Q: What does DFT-PBEsol give for a sheet of HfSe2Te2Zr in Pm, no. 6 (3-layer) (remark: doubtful: the k-mesh, or the interpolation on it, may be too coarse)?
A: The density of states within about 0.2 eV of the Fermi level is 0.205 states/eV per atom.

Task: estimate the WC result for substitutional nitrogen on the oxygen site (NO) (site 3 of 5) in H2Li2O5Se in P21, no. 4 (with 5% nitrogen).
Answer: net spin moment of the cell 1 μB and largest spin moment on one atom 0.300 μB

Task: estimate the MACE-MPA-0 (machine-learned potential) result for a sheet of orthorhombic GeS (layer number N = 1) (remark: doubtful: it includes the strain energy of another functional's geometry).
Answer: energy of formation -0.24 eV/atom

Task: estimate the DFT-PBE result for rock-salt PbTe(001) (16.1 Å slab) (remark: doubtful: it includes the strain energy of another functional's geometry).
Answer: surface energy 0.16 J/m2

Q: What does MACE-MPA-0+D3(BJ) (machine-learned potential) give for a neutral Ga-on-In antisite (site 1 of 3) in Al4In7GaN12 in P3m1 (24-atom cell, from the pure elements)?
A: The defect formation energy is -1.24 eV.

Q: What does DFT-PBEsol give for ordered Sn0.5Ge0.5(11-20) in P3m1, no. 156 (slab thickness 4.3 Å, H-passivated)?
A: The distance between the film's outermost nuclei other than H is 2.375 Å and the shortest distance between two atoms other than H is 2.434 Å.

Task: estimate the DFT-HSE06 result for rutile VO2 in P42/mnm.
Answer: largest spin moment on one atom 1.025 μB

Task: estimate the DFT (LDA) result for a neutral sulfur vacancy (VS) (site 1 of 2) in InS in R3m, no. 160 (S-rich limit, 28-atom supercell) (remark: doubtful: it includes the strain energy of another functional's geometry).
Answer: defect formation energy 2.61 eV

Task: estimate the SevenNet-0 (machine-learned potential) result for Hf4N7Ti3 in R-3m, no. 166.
Answer: shear modulus (Hill average) 108.0 GPa, Young's modulus (Hill average) 286.9 GPa, elastic constant C11 414.9 GPa, elastic constant C12 202.9 GPa, elastic constant C13 227.0 GPa and elastic constant C33 363.6 GPa

Task: estimate the HSE06@PBE result for GeSSnTe in R3m, no. 160.
Answer: calculated band gap 0.26 eV

Task: estimate the DFT-PBEsol result for a (001) film of GeRuTi (around 12 Å in thickness, indices relative to the ordered structure's axes, outermost Ti exchanged for W).
Answer: density of states within about 0.2 eV of the Fermi level 0.816 states/eV per atom

Q: What does DFT-PBEsol give for a neutral silicon vacancy (VSi) (next to 6 Hf and 2 Si) in C49 HfSi2 (30-atom simulation cell)?
A: The density of states within about 0.4 eV of the Fermi level is 0.241 states/eV per atom.

Q: What does DFT-PBE give for substitutional barium on the strontium site (BaSr) in As2CSc2Sr2 in P-6m2, no. 187 (1/8 substitution)?
A: The density of states within about 0.4 eV of the Fermi level is 0.381 states/eV per atom.

Q: What does MACE-MPA-0+D3(BJ) (machine-learned potential) give for ordered In0.75Ga0.25P in Amm2, no. 38?
A: The shear modulus (Hill average) is 31.81 GPa, the Young's modulus (Hill average) is 83.49 GPa, the Poisson's ratio (Hill average) is 0.312, the Vickers hardness (empirical estimate) is 4.804 GPa, the longitudinal speed of sound in a polycrystal is 5.060 km/s and the transverse speed of sound in a polycrystal is 2.644 km/s.

Task: estimate the MS2 result for a sheet of 2H-S2Ta in P63/mmc, no. 194 (2-layer).
Answer: work function 6.09 eV
As measured, S2Ta (P63/mmc) has a work function of 5.6 eV.

Task: estimate the PET-OMat-S (machine-learned potential) result for Sb substituting for Zr in Zr3Ge3N8 in R3 (1 in 6).
Answer: substitution energy 5.31 eV

Q: What does PET-MAD-S 1.6 (machine-learned potential) give for the (10-10) surface of wurtzite AlP in P63mc (6.7 Å film)?
A: The surface energy is 0.87 J/m2.

Task: estimate the DFT-PBEsol result for Ge2IrPt in Pmn21, no. 31.
Answer: volume 15.7 Å³/atom

Task: estimate the DFT-PBE result for C2Na2Pd in P-3m1, no. 164.
Answer: calculated smallest direct gap 0.914 eV
In experiments on C2Na2Pd (P-3m1), the smallest direct gap is 2.09 eV (powder, diffuse reflectance).

Q: What does DFT-PBE give for AlCuNi(11-20) in P3m1, no. 156 (4.0 Å slab) (remark: doubtful: it includes the strain energy of another functional's geometry)?
A: The surface energy is 1.57 J/m2.

Q: What does PW91 give for hcp Cd?
A: The density of states within about 0.2 eV of the Fermi level is 0.277 states/eV per atom and the mean Fermi velocity is 11.90 10⁵ m/s.

Q: What does PBE+D3(BJ) give for substitutional arsenic on the sulfur site (AsS) in MoNbSSe3 in P3m1, no. 156 (1/4 substitution)?
A: The substitution energy is 2.15 eV.

Q: What does r²SCAN+rVV10 give for a sheet of 3R-MoS2 (2-layer) (remark: doubtful)?
A: The electron affinity is 4.33 eV.
In the lab, MoS2 (P63/mmc) shows an electron affinity of 4 eV.

Task: estimate the MACE-MPA-0 (machine-learned potential) result for Al4Cu3Ni in Im-3m, no. 229.
Answer: bulk modulus 138 GPa